Formula  Space group  System  measured  Functional  Remark  Result
AlB2-type ScB2  -  +1.6% biaxial strain in the (0001) plane, other dimensions held  -  PBEsol  -  frequency of the lowest Γ-point optical mode (negative values denote imaginary frequencies) 411.2 1/cm
Ba2BiTaO6  R-3  at 20 GPa  -  PBEsol  -  frequency of the lowest Γ-point optical mode (negative values denote imaginary frequencies) 58.64 1/cm; orientationally averaged electronic relative permittivity εr,∞ 5.832; long-wavelength refractive index n∞ averaged over polarisation directions 2.415; signed birefringence (nε − nω) -0.031
Al3 Co4 W1  I4/mmm  on the lattice of WRu4Al3  -  HSE06  doubtful  frequency of the lowest Γ-point optical mode (negative values denote imaginary frequencies) 142.5 1/cm
BaSrS2O8  R-3  at 10 GPa  -  PBEsol  -  frequency of the lowest Γ-point optical mode (negative values denote imaginary frequencies) -31.67 1/cm
akimotoite (MgSiO3)  -  -0.75% uniaxial strain along [1-100]  unstrained MgSiO3 (Pbca): electronic permittivity 2.76 (along a, 60 K, polarised infrared reflectance); unstrained MgSiO3 (clinoenstatite, P21/c): refractive index 1.66 (at 589 nm)  PBEsol  -  frequency of the lowest Γ-point optical mode (negative values denote imaginary frequencies) 280.2 1/cm; orientationally averaged electronic relative permittivity εr,∞ 3.200; long-wavelength refractive index n∞ averaged over polarisation directions 1.789
TiO2-II  -  +1.8% shear strain between [001] and [100]  unstrained TiO2 (anatase, I41/amd): refractive index 2.55 (visible); unstrained TiO2 (rutile, P42/mnm): electronic permittivity 7.3 (square of refractive index)  r²SCAN  -  frequency of the lowest Γ-point optical mode (negative values denote imaginary frequencies) 147.0 1/cm; orientationally averaged electronic relative permittivity εr,∞ 6.695; long-wavelength refractive index n∞ averaged over polarisation directions 2.587
Br2 Cl1 H1 Rb4  P2/m  -2% uniaxial strain along [001]  -  PBEsol  -  frequency of the lowest Γ-point optical mode (negative values denote imaginary frequencies) 33.98 1/cm
Be1 Cd1 S4 Zn2  R3m  -3% biaxial strain in the (0001) plane  -  r²SCAN  -  frequency of the lowest Γ-point optical mode (negative values denote imaginary frequencies) 39.01 1/cm; orientationally averaged electronic relative permittivity εr,∞ 5.471; long-wavelength refractive index n∞ averaged over polarisation directions 2.339
ilmenite-type MgGeO3  R-3  -1.5% biaxial strain in the (10-10) plane  -  r²SCAN  -  frequency of the lowest Γ-point optical mode (negative values denote imaginary frequencies) 209.4 1/cm
Cd1 F6 Pb1  R-3  on the lattice of ZnPbF6  -  r²SCAN  -  frequency of the lowest Γ-point optical mode (negative values denote imaginary frequencies) 81.03 1/cm; orientationally averaged electronic relative permittivity εr,∞ 2.656; long-wavelength refractive index n∞ averaged over polarisation directions 1.630; signed birefringence (nε − nω) 0.005
Mn1 Pt8  I4/mmm  -  -  r²SCAN  -  frequency of the lowest Γ-point optical mode (negative values denote imaginary frequencies) 93.24 1/cm
Pb2 S2 Se1 Sn1  C2/c  -  -  MACE-MPA-0 (machine-learned potential)  -  frequency of the lowest Γ-point optical mode (negative values denote imaginary frequencies) -95.39 1/cm
Ir1 Rh1 W2  P4/mmm  -  -  HSEsol  -  frequency of the lowest Γ-point optical mode (negative values denote imaginary frequencies) 121.2 1/cm
Au3 Bi1 S4  I-42m  -  -  PET-OMAD-S (machine-learned potential)  -  frequency of the lowest Γ-point optical mode (negative values denote imaginary frequencies) 14.00 1/cm
PtSe  R3m  +1% biaxial strain in the (0001) plane  -  r²SCAN  -  frequency of the lowest Γ-point optical mode (negative values denote imaginary frequencies) 77.42 1/cm
Zr4V4Al3Ga  Amm2  -  -  PBEsol  -  frequency of the lowest Γ-point optical mode (negative values denote imaginary frequencies) 45.10 1/cm